calcite-type FeBO3 (R-3c) was studied in LDA, where its largest spin moment on one atom equals 3.571 μB. In experiments on it, the ordered moment is 4.7 μB (for Fe, 77 K).
Within TM, V<sub>3</sub>C (Pmmn, orthorhombic) (remark: doubtful: it includes the strain energy of another functional's geometry) is found to have a formation energy of -0.36 eV per atom.
Within HSE06, Bi substituting for Se (4-fold site) in Cr4TiSe8 (P-3m1) (1 in 16) (remark: doubtful: the run may have ended in a false, metastable or unconverged electronic or spin state) is found to have a density of states within about 0.4 eV of the Fermi level of 0.160 states/eV per atom, a spin polarisation near the Fermi level of 6.45 %, a net spin moment of the cell of 24.86 μB and a largest spin moment on one atom of 3.433 μB.
Within r2SCAN, Hf substituting for Sc (site 2 of 5) in Mg3Sc12Zr (P4/mmm) (1 in 24) is found to have a density of states within about 0.4 eV of the Fermi level of 1.445 states/eV per atom.
Within PBEsol, a Fe<sub>Rh</sub> center in In<sub>3</sub>Rh<sub>2</sub>Hf<sub>3</sub> (P-62m, hexagonal) (1-in-6 replacement) is found to have a density of states within about 0.4 eV of the Fermi level of 0.486 states/eV per atom.
Within BLYP, a (001) slab of HgPd (P2<sub>1</sub>3, cubic) (13.0 Å slab) is found to have a density of states within about 0.2 eV of the Fermi level of 0.281 states/eV per atom.
Within PBEsol, a neutral indium monovacancy (site 4 of 6) in ordered In0.75Ga0.125Al0.125N (Cm, No. 8) (simulation box of 32 atoms) is found to have a net spin moment of the cell of 3 μB and a largest spin moment on one atom of 0.566 μB.
Within SOGGA, the (100) surface of MnTiO3 (Pnma) (10.6 Å film) (remark: not the ground state; doubtful: it includes the strain energy of another functional's geometry) is found to have a surface energy of 1.02 J/m².
Within r²SCAN0, Ba4AuPTeS (Pm) is found to have a computed band gap of 1.74 eV.
ZnCd4S5 (I-4) was studied in r2SCAN, where its volume equals 24.1 Å³ per atom.
An O<sub>N</sub> center (6-fold site) in WTa<sub>3</sub>Ca<sub>3</sub>N<sub>8</sub> (R-3m, rhombohedral) (1-in-16 replacement) was studied in r2SCAN, where its density of states within about 0.4 eV of the Fermi level equals 0.394 states/eV per atom.
Within r²SCAN+SOC, a neutral V<sub>Mg</sub> center (next to 12 Mg) in HfMg<sub>14</sub>Ca (P-6m2, hexagonal) (32-atom simulation cell, with respect to the elemental phases) (remark: doubtful: it includes the strain energy of another functional's geometry) is found to have a formation energy of 0.91 eV.
V<sub>2</sub>Ta<sub>4</sub>C<sub>3</sub> (P3m1, trigonal) was studied in r²SCAN-L, where its density of states within about 0.4 eV of the Fermi level equals 0.394 states/eV per atom.
Within rVV10, ZnSn<sub>3</sub>O<sub>4</sub> (Amm2, orthorhombic) is found to have a hole mass (harmonic mean over directions) of 0.929 m_e, a shear modulus (Hill average) of 17.40 GPa, a Young's modulus (Hill average) of 44.25 GPa and a Poisson's ratio (Hill average) of 0.272.
Within LDA, CrIr3 (P63/mmc) (remark: doubtful: it includes the strain energy of another functional's geometry) is found to have a formation energy of -0.20 eV per atom.
Sn<sub>4</sub>Ca<sub>4</sub>SrBa<sub>3</sub> (Pm, monoclinic) was studied in PET-MAD-S 1.6 (machine-learned potential), where its bulk modulus equals 30 GPa.
Within SevenNet-0 (machine-learned potential), the (100) surface of LaIrGe2Si (I4mm) (4.4 Å film) is found to have a surface energy of 0.84 J/m².
A neutral C interstitial in Hf2TiGe2 (P4/mbm) (30-atom cell) was studied in AM05, where its density of states within about 0.4 eV of the Fermi level equals 0.650 states/eV per atom.
Within PBEsol+D3, a (001) slab of GaHg<sub>2</sub>CsTe<sub>4</sub> (I222, orthorhombic) (9.4 Å slab) is found to have an ionization potential of 5.26 eV.
Within r2SCAN, an As<sub>S</sub> center (site 1 of 4) in CrCsP<sub>2</sub>S<sub>7</sub> (C2, monoclinic) (1-in-28 replacement) is found to have a substitution energy of 1.57 eV.
An In<sub>Cu</sub> center in Ti<sub>2</sub>CuTe<sub>4</sub> (I4<sub>1</sub>/amd, tetragonal) (1-in-4 replacement) was studied in PBEsol+DMFT, where its largest lasting moment of a d shell in the paramagnet equals 0.534 μB and its largest instantaneous moment of a d shell equals 1.644 μB.
Within HSEsol, a (110) slab of Zr<sub>3</sub>Ba<sub>2</sub>O<sub>8</sub> (C2/m, monoclinic) (11.5 Å slab) is found to have a computed smallest direct gap of 5.285 eV.
Within r2SCAN, a (11-20) slab of SnBa<sub>3</sub>N (P6<sub>3</sub>/mmc, hexagonal) (15.1 Å slab) is found to have a work function of 2.24 eV.
A (10-10) slab of GaVO<sub>3</sub> (P6<sub>3</sub>/mmc, hexagonal) (10.9 Å slab) was studied in HSE06, where its net magnetic moment equals 0.40 μB per atom.
A neutral Al-on-As antisite (next to 4 In) in In4AlAs4Sb (I-4m2) (30-atom cell) was studied in SG4, where its computed gap between filled and empty levels equals 0.000 eV.
Within PBEsol, a (101) slab of PdRb<sub>2</sub>Br<sub>4</sub>Cl<sub>2</sub> (I4/mmm, tetragonal) (17.6 Å slab) is found to have a computed band gap of 0.50 eV.
Within r2SCAN, the (100) surface of PdF4 (Fdd2) (11.5 Å film) (remark: doubtful: it includes the strain energy of another functional's geometry) is found to have a surface energy of 1.08 J/m².
Within MS-PBEl, Cd<sub>7</sub>MgSi<sub>4</sub> (P-43m, cubic) is found to have a formation energy of 0.22 eV per atom.
A (110) slab of NiY<sub>2</sub>F<sub>8</sub> (C2/m, monoclinic) (16.5 Å slab) was studied in SOGGA, where its electron affinity equals 4.16 eV.
Within TASK, In substituting for Al in YAB (YAl3B4O12) (R32) (1 in 6) is found to have a computed widest gap near the Fermi level of 6.836 eV and a computed gap between filled and empty levels of 6.836 eV. Experiment gives undoped YAl3B4O12 (R32) an optical gap of 7.29 eV (vacuum-ultraviolet transmission cutoff).
A neutral V<sub>Ge</sub> center (site 3 of 3) in Sn<sub>2</sub>Ge<sub>3</sub>SeTe<sub>4</sub> (Cm, monoclinic) (30-atom simulation cell, with respect to the elemental phases) was studied in optPBE-vdW (remark: doubtful: it includes the strain energy of another functional's geometry), where its formation energy equals 0.30 eV.
A Hg<sub>Cu</sub> center in copper(I) tetracyanoborate (P-43m, cubic) (1-in-4 replacement) was studied in PBEsol, where its net spin moment of the cell equals 0.999 μB and its largest spin moment on one atom equals 0.445 μB.